Calculated properties

tetragonal sodium ruthenium germanide NaRuGe in I-42m, #121 was studied in DFT-r2SCAN, where its energy of formation equals -0.13 eV per atom.
Within r2SCAN+rVV10, triclinic tantalum niobium molybdenum selenide TaNbMoSe6 in P1, #1 is found to have a volume of 21.5 Å³ per atom.
Within DFT-HSE06, Cu2BeS2 in P-4m2 is found to have a calculated band gap of 2.24 eV.
Within DFT-HSE06, hexagonal indium molybdenum selenide InMo3Se3 in P6_3/m, #176 is found to have a calculated band gap of 0.00 eV. When it is measured, the band gap is 0 eV (a metal, no gap).
Within PBE force theorem, cubic lithium manganese palladium germanide LiMnPdGe in F-43m, #216 (transition: Curie) is found to have a Curie-Weiss temperature by the force theorem of 941 K, a magnon bandwidth by the force theorem of 150 meV and a spin-wave stiffness by the force theorem of 342 meV Å².
zabuyelite (Li2CO3) in C2/c was studied in r2SCAN+rVV10, where its energy of formation equals -2.04 eV per atom. Experiment gives Li2CO3 (C2/c) a formation enthalpy of -1200 kJ/mol (thermochemical compilation).
monoclinic copper nickel oxide CuNi4O8 in C2/m, #12 was studied in r2SCAN+U, where its density equals 5.24 g/cm³ and its states at Fermi level equals 0.116 per eV per atom.
CsPF6 in R-3m was studied in r2SCAN0, where its calculated least direct gap equals 11.48 eV, its density equals 3.44 g/cm³ and its energy above competing phases equals -245 meV/atom.